Calculated properties

Crystal	Space group	Functional	V/N [A^3/atom]	observed
NaSbN2	I-42d	r2SCAN meta-GGA	15.6	-
NiTaP	Pnma	r2SCAN meta-GGA	12.7	-
Ga4Yb	C2/m	r2SCAN meta-GGA	19.3	volume = 19.96 Å³/atom (293 K, diffraction)
InRuY2	P4/mmm	DFT (PBE)	23.5	-
MnNiO2	Pmmn	r²SCAN+U	10.0	-
Na6Nb3SbO28P6	P1	r2SCAN meta-GGA	12.7	-
RuYSbO	P4/nmm	r2SCAN meta-GGA	18.3	-
magnesium bromide	P-3m1	r²SCAN+rVV10	26.5	-
CaTe3	P4/mmm	r²SCAN+rVV10	32.3	-
In5Sb	C2/m	r²SCAN+rVV10	26.4	-
MgLa2	P-3m1	r2SCAN meta-GGA	32.0	-
Ta2SrK2O7	I4/mmm	HSE06 hybrid DFT	14.4	volume = 14.42 Å³/atom (diffraction)
KAu3S2	P-3m1	r²SCAN+rVV10	25.4	-
CsIBrF	P4mm	r²SCAN+rVV10	34.9	-
TiGe2O6	R3	r²SCAN+rVV10	10.3	-
Ti3Pb2O8	C2/m	r²SCAN+rVV10	13.6	-
SnMgY	I4/mmm	r2SCAN meta-GGA	25.6	-
AuAlS3	Pmma	HSE06+D3	21.1	-
NaLiSr2H6	Fm-3m	r²SCAN+rVV10	12.1	-
Bi2LiSbO6	R3	HSE06 hybrid DFT	13.6	-
cadmium telluride	-	vdW-DF3-opt2	35.0	volume = 34.01 Å³/atom (diffraction)
PdLaSb	P63mc	r²SCAN+rVV10	25.1	-
In3SeS2	Cm	r²SCAN+rVV10	27.4	-
Pa3BiY2O12	Cmmm	r2SCAN meta-GGA	13.1	-